Computed values

trigonal ZrNbS3Te in P3m1, #156
functional: r²SCAN+rVV10
mean atomic volume: 23.2 A^3/atom

triclinic In2GaAuO6 in P-1, #2
functional: PBEsol
mean atomic volume: 11.6 A^3/atom

orthorhombic V2B3 in Cmcm, #63
functional: r²SCAN+D3(BJ)
mean atomic volume: 8.1 A^3/atom
lab value: volume 8.41 Å³/atom (diffraction)

hexagonal VWSe2Te2 in P-6m2, #187
functional: r²SCAN+rVV10
mean atomic volume: 23.1 A^3/atom

tetragonal Mg3Sc4Ta in P4/mmm, #123
functional: PBEsol
mean atomic volume: 21.9 A^3/atom

IrRh2Al4 in Cmmm
functional: rev-vdW-DF2
mean atomic volume: 14.9 A^3/atom

tetragonal CaPtMnSi2 in I-4m2, #119
functional: HSE06
mean atomic volume: 17.6 A^3/atom

orthorhombic Mg3ZnO4 in Pmmm, #47, under 4 GPa
functional: BLYP
mean atomic volume: 9.8 A^3/atom